First-principles data

anti-La2O3-type Mg3Sb2
functional: DFT (PBEsol)
remark: doubtful: the gap is so narrow that the bands may be inverted
hole mass (harmonic mean over directions): 0.173 m_e
experimental value: hole mass = 0.57 m_e (approximate)

TaCo2P [I4_1/amd]
functional: DFT (PBE)
volume: 12.3 Å³/atom

ordered Sn0.5Ge0.5O2 [P321]
functional: PBE0@PBE
theoretical band gap: 4.76 eV

Ir2RuCuAl8 [Cmmm]
functional: DFT (PBEsol)
formation energy: -0.43 eV/atom

Sr2MgWO6 [I4/m], +1% biaxial strain in the (001) plane
functional: DFT (PBEsol)
energy relative to the unstrained cell: 1.649 meV/atom
mean in-plane stress, positive in tension: 2.368 GPa

manganese sulfide (MnS) [P6_3/mmc], P = 2 GPa
functional: DFT (PBEsol)
remark: doubtful
mean Fermi velocity: 3.483 10⁵ m/s

TaNbMo2 [P2/m], +3.6% uniaxial strain along [100]
functional: rSCAN
theoretical band gap: 0.00 eV

PdCo3 [R-3m]
functional: AM05
theoretical band gap: 0.00 eV

TaWIr2 [P4/mmm]
functional: MACE-MPA-0 (machine-learned potential)
remark: without LO-TO splitting
highest zone-center phonon frequency: 172 cm-1

silver carbonate (Ag2CO3) [P2_1/m]
functional: PET-OMAD-S+D3(BJ) (machine-learned potential)
volume: 11.7 Å³/atom
experimental value: volume = 12.57 Å³/atom (diffraction)

CrB-type molybdenum monoboride, P = 2.5 GPa
functional: revPBE
density of states within about 0.2 eV of the Fermi level: 0.445 states/eV per atom
mean Fermi velocity: 5.783 10⁵ m/s

Ti3W2Cu5 [P3m1], P = 10 GPa
functional: DFT (PBEsol)
volume: 13.2 Å³/atom

MnFe5 [P-3m1], biaxially strained by -1.5% in the (0001) plane
functional: DFT (PBEsol)
lattice constant a: 3.874 Å
lattice constant c: 4.868 Å
density: 8.769 g/cm³
mean distance to the nearest neighbour: 2.379 Å
shortest distance from Mn to its first shell of neighbours: 2.378 Å
longest distance from Mn to its first shell of neighbours: 2.434 Å

face-centered cubic rhodium, P = 15 GPa
functional: r2SCAN meta-GGA
lattice constant a: 3.745 Å
density: 13.01 g/cm³
mean distance to the nearest neighbour: 2.648 Å
shortest distance from Rh to its first shell of neighbours: 2.648 Å
longest distance from Rh to its first shell of neighbours: 2.648 Å
change in volume: -4.604 %
experimental value: Rh (Fm-3m) at ambient pressure: density = 12.42 g/cm³ (initial density of shock-test samples); Rh (fcc, Fm-3m) at ambient pressure: a = 3.804 Å (298 K)

FeCoO2 [P3m1], [0001] axis strained uniaxially by -1.5%
functional: DFT (PBEsol)
density of states within about 0.4 eV of the Fermi level: 0.949 states/eV per atom
spin polarisation near the Fermi level: -76.32 %
largest spin moment on one atom: 3.475 μB
energy relative to the unstrained cell: 0.593 meV/atom

orthorhombic SrSnO3 [Pnma]
functional: DFT-LDA
remark: doubtful: it includes the strain energy of another functional's geometry
formation energy: -2.62 eV/atom

W2NbCN2 [Cm], Cm-type order, 56% pairs of dissimilar atoms
functional: r2SCAN meta-GGA
formation energy: -0.50 eV/atom

Ti3Mo5N8 [Pmm2], [001] axis strained uniaxially by +3%
functional: r2SCAN meta-GGA
density of states within about 0.4 eV of the Fermi level: 0.323 states/eV per atom
energy relative to the unstrained cell: 12.93 meV/atom
uniaxial stress, positive in tension: 13.91 GPa

rock-salt GaAs [Fm-3m]
functional: PBE+D3(BJ)
volume: 18.8 Å³/atom
experimental value: GaAs (F-43m): volume = 22.59 Å³/atom (diffraction)

MnZnS2 [Cm], biaxially strained by +0.5% in the (001) plane
functional: DFT (PBE)
longest distance from Mn to its first shell of neighbours: 2.413 Å
strain normal to the (001) plane: -0.373 %

Li6BiAsO8 [P2]
functional: SevenNet-l3i5 (machine-learned potential)
volume: 9.8 Å³/atom

L12 PdCu3 [Pm-3m]
functional: DFT-LDA
remark: doubtful
mean Fermi velocity: 6.252 10⁵ m/s

La2LuAlO6 [R-3], biaxially strained by -1.5% in the (0001) plane
functional: DFT (PBE)
energy relative to the unstrained cell: 6.118 meV/atom
mean in-plane stress, positive in tension: -4.858 GPa

ReMoO6 [P4/mmm]
functional: DFT (PBE)
formation energy: -1.82 eV/atom